C5H9Cl2N3 (P21/c): calculated and measured properties

Volume
- calculated, r2SCAN+rVV10: 10.09 Å³/atom
- measured: 10.66 Å³/atom (296 K, diffraction)